* Si2GeSn (R3m), Ga substituting for Sn, 1 in 7: DFT-r2SCAN (remark: doubtful) substitution energy E_sub -0.26 eV
* Sn2Au7Rb4 (R-3m, no. 166): LAK calculated band-gap energy 0.00 eV
* B20 PtAl (P213), Ga substituting for Al, 1 in 16: PET-OMat-S (machine-learned potential) substitution energy E_sub 0.86 eV
* VTaP2(010) surface (Imm2, no. 44), film thickness 9.9 Å: DFT-PBE density of states N(E) averaged over approximately EF ± 0.2 eV 0.610 states/eV per atom
* W2Mo2Te5SSe2 (Cm), Sb substituting for Te (site 4 of 5), 1 in 10: r²SCAN+rVV10 a 28.27 Å, b lattice parameter 3.425 Å, lattice constant c 5.938 Å, mean dopant-site bond length (CN = 3) 2.767 Å, change in cell volume per atom -0.216 %
* NbTaN2 (Imm2, no. 44): DFT-PBEsol a 2.885 Å, b lattice parameter 2.887 Å, lattice constant c 10.22 Å, mass per unit volume 11.78 g/cm³, average nearest-neighbour interatomic distance 2.206 Å, minimum distance between any two atoms 2.200 Å
* Mo2C (Pbcn), (010) surface, 9.1 Å film: DFT-PBEsol density of states N(E) averaged over approximately EF ± 0.2 eV 0.708 states/eV per atom
* CrTiHfN3 (Imm2), (010) surface, 4.3 Å film: DFT-r2SCAN density of states N(E) averaged over approximately EF ± 0.2 eV 0.270 states/eV per atom, spin polarisation near the Fermi level -49.02 %, largest atomic spin magnetic moment 3.278 μB
* AlGa2In2As5 (Cm, no. 8): MACE-MPA-0 (machine-learned potential) modulus of rigidity (Hill average) 25.71 GPa, isotropic Young's modulus in the Voigt–Reuss–Hill (VRH) scheme 67.29 GPa, highest zone-center phonon frequency of the computed cell 327.3 cm^-1, Poisson's ratio νH in the Hill approximation 0.309, Vickers hardness predicted by an empirical model 3.882 GPa, polycrystalline longitudinal elastic wave velocity vl 4.337 km/s
* Al2GaAsSb2(010) surface (Imm2, no. 44), film thickness 19.1 Å: PBE0@PBE calculated band-gap energy 1.77 eV
* calcite-type magnesium carbonate, N_O defect, substituted fraction x = 1/18: vdW-DF-cx net magnetic moment of the simulation cell (spin only) 1 μB, largest atomic spin magnetic moment 0.756 μB
* Sn3Ag4In5 (Cm): DFT-r2SCAN density of states N(E) averaged over approximately EF ± 0.4 eV 0.366 states/eV per atom
* theta-tantalum(III) nitride(11-20) surface (P-6m2, no. 187), film thickness 10.2 Å: DFT-PBEsol vacuum work function 4.50 eV; vs measured: TaN (phase not stated): work function = 4.3 eV (film, approximate, gate metal)
* KAlF4 (I-4m2), (100) surface, 18.3 Å film: DFT-PBE average nearest-neighbour interatomic distance 1.888 Å, slab thickness between the outermost nuclei 17.55 Å
* MoNbN2(11-20) surface (P63/mmc, no. 194), film thickness 4.3 Å: DFT-PBE calculated band-gap energy 0.00 eV
* Ga3AlCd2S8 (C2, no. 5): SevenNet-0 (machine-learned potential) formation enthalpy -0.76 eV atom⁻¹
* Ta2AgLiO6 (R32, no. 155): DFT-PBEsol formation enthalpy -2.40 eV atom⁻¹
* SnHf2S6 (C2/m, no. 12): PBE+D3(BJ) average spacing between adjacent layers 5.806 Å
* InKTe2 (I4/mcm, no. 140): DFT-r2SCAN volume per atom 35.2 Å3/atom; vs measured: volume = 33.78 Å³/atom (296 K, diffraction)
* Ge4TeSe3 (R3m, no. 160), Sb_Te defect, substituted fraction x = 1/4: DFT-PBEsol substitution energy E_sub 0.61 eV
* Pb3S2Se (P-3m1, no. 164): PET-OMat-S (machine-learned potential) volume per atom 28.0 Å3/atom
* Al2Ga2InPAs4 (Cm, no. 8): DFT-PBE average distance between In and its 4 nearest neighbours 2.621 Å, average distance between Ga and its 4 nearest neighbours 2.478 Å
* wolframite-type magnesium wolframate (P2/c, no. 13): DFT-PBE a 4.733 Å, b lattice parameter 5.752 Å, lattice constant c 4.981 Å, mass per unit volume 6.666 g/cm³, average nearest-neighbour interatomic distance 1.894 Å, interaxial angle β in the conventional cell 90.67 deg; vs measured: a = 4.686, b = 5.674, c = 4.927 Å (powder XRD, on the paper's own axes), density = 6.89 g/cm³
* ScAu2In, (110) film, about 7 Å thick, with Li for the outermost Au: DFT-PBEsol (remark: doubtful) density of states N(E) averaged over approximately EF ± 0.2 eV 0.828 states/eV per atom
* MoW4 (C2/m, no. 12), Mn_W defect (next to 8 W), substituted fraction x = 1/28: DFT-PBEsol substitution energy E_sub 0.63 eV
* orthorhombic-I hafnium(IV) oxide(001) surface, film thickness 15.1 Å: vdW-DF-C09 valence band maximum below the vacuum level 7.18 eV
* Hf2GeSiO8 (I-4, no. 82), Vac_Hf× defect (site 2 of 2), 24-atom cell, μi = μi(pure element): SCAN (remark: doubtful: it includes the strain energy of another functional's geometry) E_form 19.47 eV
* Al4ZnCu (I422, no. 97), Ag_Cu defect, substituted fraction x = 1/4: RPBE density of states N(E) averaged over approximately EF ± 0.4 eV 0.270 states/eV per atom
* GeSb2Se2Te2 (R3m, no. 160), nanosheet, 2-layer: r²SCAN+rVV10 (remark: doubtful) vacuum work function 6.09 eV
* Cd4SSe3(010) surface (Cm, no. 8), film thickness 6.4 Å: revPBE+D3(BJ) valence band maximum below the vacuum level 5.78 eV
* c-boron nitride(110) surface, film thickness 3.8 Å: PET-OMAD-S (machine-learned potential) surface energy 3.23 J/m^2
* GaInSe2 (R3m, no. 160): DFT (LDA) calculated band-gap energy 0.28 eV